[GFN1-xTB (tight binding)] 3R graphite (C), at 8 GPa: volume = 7.4 Å3/atom; vs measured: C (R-3m) at ambient pressure: volume = 8.74 Å³/atom (diffraction)
[LDA] Ca₂CrO₄ in I4/mmm, +3% shear strain between [110] and [001]: net magnetization = 0.26 μ_B/atom
[PBEsol] NbMn₂Fe in P4/mmm: B0 = 228 GPa
[PBEsol] Fe₅Ga₂Si in I4/mmm, -0.75% biaxial strain in the (001) plane: relative change in the (001) interplanar spacing = 0.817 %
[r2SCAN] Pd₇Sn₃ in C2/m: density of states N(E) averaged over approximately EF ± 0.2 eV = 0.384 states/eV per atom
[PBEsol] Ag₂GeS₃ in Cc: calculated minimum vertical band gap = 0.263 eV; vs measured: Ag2GeS3 (Cmc21): smallest direct gap = 2.13 eV (powder, UV-vis diffuse reflectance)
[SevenNet-0 (machine-learned potential)] NbCo₂Cu₃Al₂ in P3m1: E_f = -0.19 eV/atom
[rev-vdW-DF2] CdI2-type VTe₂, +3% biaxial strain in the (0001) plane: net magnetization = 0.37 μ_B/atom
[r2SCAN] ZrRh4Ga3 in R-3m, -2% biaxial strain in the (0001) plane: calculated band gap = 0.00 eV
[PBEsol] Hf₃Ta₃Si₄ in Amm2: volume = 16.5 Å3/atom
[r2SCAN] Ru₃CoCu₆Al₂ in Cm: density of states N(E) averaged over approximately EF ± 0.4 eV = 0.530 states/eV per atom, spin polarisation of the electronic states near the Fermi level = -10.72 %, largest local magnetic moment (spin contribution) = 2.051 μ_B
[r2SCAN] Be₂SnGeAs₄ in I-4: a-axis length = 5.512 Å, unit cell dimension c = 11.09 Å, crystal density = 5.019 g/cm3, average nearest-neighbour interatomic distance = 2.330 Å
[PBEsol] Cr₄CP₃ in C2, at 12 GPa: volume = 10.1 Å3/atom
[HSE06+D3] C₁₄H₆Mn₂O₆ in P-1, at 1.5 GPa: volume = 11.0 Å3/atom; vs measured: C14H6Mn2O6 (P-1) at ambient pressure: volume = 12.14 Å³/atom (150 K, diffraction)
[vdW-DF2] Hf₃Fe₄Sn in R-3m: E_f = -0.26 eV/atom
[PBEsol] MgCdZn4O6 in P3m1: volume = 12.5 Å3/atom